r²SCAN predicts that Cu3Au-type Pt<sub>3</sub>Zn has a volume of 14.8 Å³ per atom. Measurements on it find a volume of 14.75 Å³/atom (diffraction).

RPBE gives delta-titanium nitride (at 4.5 GPa) a volume of 9.6 Å³ per atom. Experiment gives TiN (Fm-3m) at ambient pressure a volume of 9.49 Å³/atom (diffraction).

rigid-ion Morse (force field) predicts that γ-magnesium orthosilicate (+1.6% biaxial strain in the (001) plane) has a volume of 9.9 Å³ per atom. Measurements on unstrained Mg2SiO4 (Fd-3m) find a volume of 9.36 Å³/atom (diffraction).

LDA gives α-tin (Fd-3m) a volume of 33.7 Å³ per atom. Measurements on Sn (Fd-3m) find a volume of 34.19 Å³/atom (diffraction).

GGA-PBEsol gives MgBe<sub>7</sub> (P-6m2) a volume of 9.6 Å³ per atom.

PET-OMat-S (machine-learned potential) gives rock-salt yttrium arsenide a volume of 24.8 Å³ per atom. When it is measured, the volume is 24.21 Å³/atom (diffraction).

LDA predicts that GaAl3As4 (P-4m2) has a volume of 22.4 Å³ per atom.

r2SCAN+D3(BJ) predicts that rutile germanium dioxide (P4<sub>2</sub>/mnm) (at 3 GPa) has a volume of 9.2 Å³ per atom. In experiments on GeO2 (P42/mnm) at ambient pressure, the volume is 9.22 Å³/atom (diffraction).

PET-MAD-S 1.6 (machine-learned potential) gives Ba2N (R-3m) a volume of 34.2 Å³ per atom. Measurements on Ba2N (R-3m) find a volume of 35.03 Å³/atom (293 K, diffraction).

r²SCAN predicts that scandium bromide (Pm-3m) has a volume of 36.8 Å³ per atom.

GGA-PBE predicts that diamond (carbon) (+1.6% biaxial strain in the (001) plane) has a volume of 5.9 Å³ per atom. Experiment gives unstrained C (Fd-3m) a volume of 5.67 Å³/atom (313 K, diffraction).

GGA-PBEsol predicts that CuIr<sub>3</sub> (Pm-3m) has a volume of 13.6 Å³ per atom.

GFN1-xTB (tight binding) gives ordered In<sub>0.5</sub>Al<sub>0.5</sub>P (P-4m2) (-1.2% uniaxial strain along [100]) a volume of 23.6 Å³ per atom.

GGA-PBEsol predicts that cubic Laves phase CaIr<sub>2</sub> has a volume of 17.5 Å³ per atom.

GFN1-xTB (tight binding) gives wurtzite indium nitride (+0.5% uniaxial strain along [0001]) a volume of 17.4 Å³ per atom. Experiment gives unstrained InN (P63mc) a volume of 15.39 Å³/atom (diffraction).

CHGNet 0.3.0 (machine-learned potential) predicts that B2 AuZn (Pm-3m) (+0.8% biaxial strain in the (001) plane) has a volume of 16.3 Å³ per atom. Measurements on unstrained AuZn (Pm-3m) find a volume of 16.23 Å³/atom (diffraction).